According to r2SCAN+rVV10, monoclinic Ba5P8 [No. 12] has a shear modulus μ of 24.3 GPa, a Young's modulus of 61.4 GPa, a Poisson's coefficient ν of 0.26, a crystal density of 4.04 g cm⁻³, a hydrostatic bulk modulus of 43.1 GPa and a universal anisotropy index A^U of 0.42.

At the r2SCAN level, tetragonal PdRuSb2Ti2 [No. 122] shows a shear modulus μ of 56.5 GPa, a Young's modulus of 150 GPa, a Poisson's coefficient ν of 0.33, a crystal density of 7.84 g cm⁻³, a hydrostatic bulk modulus of 145 GPa and a universal anisotropy index A^U of 0.06.

According to r2SCAN, hexagonal AlNiTb [No. 189] has a shear modulus μ of 39.5 GPa, a Young's modulus of 104 GPa, a Poisson's coefficient ν of 0.32, a crystal density of 7.53 g cm⁻³, a hydrostatic bulk modulus of 97.4 GPa and a universal anisotropy index A^U of 0.74.

In experiments on RuB2 (Pmmn), the Young's modulus is 366 GPa (polycrystal, nanoindentation), the density is 7.567 g/cm³ (X-ray) and the bulk modulus is 281 GPa (X-ray diffraction under pressure). At the r2SCAN level, orthorhombic ruthenium diboride (RuB2) [No. 59] shows a shear modulus μ of 181 GPa, a Young's modulus of 451 GPa, a Poisson's coefficient ν of 0.25, a crystal density of 7.58 g cm⁻³, a hydrostatic bulk modulus of 295 GPa and a universal anisotropy index A^U of 0.48.

At the r2SCAN level, orthorhombic Co2GeMn2Si [No. 26] shows a shear modulus μ of 78.5 GPa, a Young's modulus of 203 GPa, a Poisson's coefficient ν of 0.29, a crystal density of 7.28 g cm⁻³, a hydrostatic bulk modulus of 159 GPa and a universal anisotropy index A^U of 0.27.

According to r2SCAN, trigonal HfO6SrTe [No. 163] has a shear modulus μ of 46.4 GPa, a Young's modulus of 120 GPa, a Poisson's coefficient ν of 0.29, a crystal density of 6.13 g cm⁻³, a hydrostatic bulk modulus of 84.5 GPa and a universal anisotropy index A^U of 1.1.

At the r2SCAN level, hexagonal Mg2ScZn6 [No. 191] shows a shear modulus μ of 37.0 GPa, a Young's modulus of 94.6 GPa, a Poisson's coefficient ν of 0.28, a crystal density of 5.37 g cm⁻³, a hydrostatic bulk modulus of 69.2 GPa and a universal anisotropy index A^U of 0.48.

At the r2SCAN+rVV10 level, hexagonal Bi2NiY6 [No. 189] shows a shear modulus μ of 37.3 GPa, a Young's modulus of 93.4 GPa, a Poisson's coefficient ν of 0.25, a crystal density of 6.73 g cm⁻³, a hydrostatic bulk modulus of 62.2 GPa and a universal anisotropy index A^U of 0.15.